formula & symmetry & theory & result & expt. \\
\hline
Ga4As2BiP & I-4 & PET-OMAD-S (machine-learned potential) & mean atomic volume 23.9 Å^3/atom & - \\
MgMoO4 & I41/a & GW (G0W0 from HSE06) & calculated direct gap Eg,dir 4.494 eV & MgMoO4 (C2/m): band gap 4.97 eV (single crystal, optical absorption edge) \\